DFT results

formula; symmetry; functional; result; experiment
GdFeO3-type ZrBaS3; -; HSEsol; "calculated smallest direct gap 1.37 eV; calculated band gap including spin-orbit coupling 1.36 eV; theoretical density 4.55 g/cm3; E_compound − E_competing phases -30 meV per atom"; band gap 1.94 eV (powder), band gap 1.83 eV (distorted perovskite, powder, diffuse reflectance and transmittance)
MoInO3; P2_1/m, #11; r2SCAN; calculated smallest direct gap 0.65 eV; -